PET-OMat-S+D3(BJ) (machine-learned potential) predicts that ZrSiO$_4$ [I4$_1$/amd] (+2% biaxial strain in the (110) plane) has a volume of 11.2 Å³ per atom. In experiments on unstrained ZrSiO4 (I41/amd), the volume is 10.94 Å³/atom (diffraction). HSE06 hybrid DFT predicts that ZrNbW2Ge2 [P4mm] (remark: without LO-TO splitting) has a highest zone-center phonon frequency of 267 cm⁻¹. rev-vdW-DF2 predicts that AlGa$_3$InAs$_5$ [R3m] has a formation energy of -0.31 eV per atom. HLE16 predicts that PbBeN$_2$ [I$\bar{4}$2d] (remark: doubtful) has a mean electronic relative permittivity of 8.901 and a long-wavelength refractive index (mean over directions) of 2.983. HISS gives Bi$_2$SnAu$_3$ [Fmmm] a calculated band gap of 0.00 eV. DFT (PBEsol) gives PbSn$_2$Si [I$\bar{4}$2d] (+2% uniaxial strain along [110]) a density of states within about 0.2 eV of the Fermi level of 0.090 states/eV per atom, an energy relative to the unstrained cell of 2.384 meV/atom and a uniaxial stress, positive in tension of 1.187 GPa. MACE-MPA-0 (machine-learned potential) gives GaAl [P$\bar{6}$m2] a volume of 17.6 Å³ per atom. r2SCAN meta-GGA gives B3 BeSe (at 5 GPa) a static dielectric constant of 7.2.